Crystal	Symmetry	System	experiment	Method	Remark	Result
cubic W2VMo	Fm-3m, no. 225	-	-	BEEF-vdW	-	energy of formation -0.07 eV/atom
Cs2SrCaBr6	Fm-3m	-	-	r2SCAN	-	lowest optical phonon at the zone centre (negative if imaginary) -27.33 cm⁻¹
K2NiF4-type Ba2PbO4	-	-	-	PBEsol	-	calculated smallest direct gap 1.862 eV
rhombohedral KNbO3	R3m, no. 160	-0.5% biaxial strain in the (10-10) plane	unstrained KNbO3 (R3m): highest zone-centre phonon = 600 cm⁻¹ (A1(TO) frequency)	r2SCAN	without LO-TO splitting	top optical phonon 594 cm-1
triclinic Ga2Si4O11	P-1, no. 2	-	-	rVV10	-	calculated band gap 3.22 eV
trigonal MgYZnGe2	P3m1, no. 156	-	-	MACE-MPA-0 (machine-learned potential)	without LO-TO splitting	top optical phonon 250 cm-1
orthorhombic YRhC2	Amm2, no. 38	-1% uniaxial strain along [010]	-	LDA	doubtful	mean Fermi velocity 3.499 10⁵ m/s
Mn5Pt	Cmmm	-	-	PET-OMat-S (machine-learned potential)	-	volume 12.9 Å³/atom
HfVB4	Pmma	2 + 2 superlattice	-	r2SCAN	-	density 8.478 g/cm³; mean distance to the nearest neighbour 1.952 Å; lattice constant a 3.072 Å; lattice constant b 3.289 Å; lattice constant c 10.57 Å; mean distance from V to its 12 nearest neighbours 2.391 Å
rhombohedral ZnY2GeO6	R-3, no. 148	-	-	PET-OMat-S (machine-learned potential)	-	volume 11.6 Å³/atom
BaSrZn4In2Ga2	Amm2	-	-	HISS	-	volume 23.3 Å³/atom
Cu2ZnBr4	P-42m	at 1.5 GPa	-	HISS	-	volume 24.6 Å³/atom
orthorhombic Fe2BiSbO8	Immm, no. 71	-	-	PBEsol	-	volume 11.1 Å³/atom
orthorhombic LaAuO3	Ama2, no. 40	-	-	LDA	-	calculated smallest direct gap 1.878 eV
tetragonal MnPtO4	I4_1md, no. 109	-	-	AM05	-	net moment 0.00 μB/atom
rhombohedral ordered Ga0.4Al0.6P0.6As0.4	R3m, no. 160	-0.5% biaxial strain in the (0001) plane	-	r2SCAN+rVV10	-	volume 21.1 Å³/atom
NaBr3	P-1	-	-	r2SCAN	-	calculated band gap 2.01 eV
orthorhombic Sn2OFBr	Cmme, no. 67	-	-	r2SCAN+D3(BJ)-ATM	-	mean electronic relative permittivity 5.668; long-wavelength refractive index (mean over directions) 2.381
SbAlNP	P2221	-	-	HSE06	doubtful: it includes the strain energy of another functional's geometry	energy of formation -0.06 eV/atom
monoclinic ordered Mg0.25Cd0.25Hg0.5S	Pm, no. 6	-	-	PET-MAD-S 1.6 (machine-learned potential)	-	volume 25.1 Å³/atom
monoclinic AlNb4	C2/m, no. 12	-	-	r2SCAN	-	lowest optical phonon at the zone centre (negative if imaginary) 103.1 cm⁻¹
SnCd4Se5	I-4	+2% biaxial strain in the (001) plane	-	LDA	-	volume 29.6 Å³/atom
InGa3PSb3	P3m1	+1% uniaxial strain along [0001]	-	GAM	-	energy relative to the unstrained cell 0.735 meV/atom; uniaxial stress, positive in tension 0.894 GPa
tetragonal WCu4Al3	I4/mmm, no. 139	-	-	HSE06	-	density of states within about 0.2 eV of the Fermi level 0.246 states/eV per atom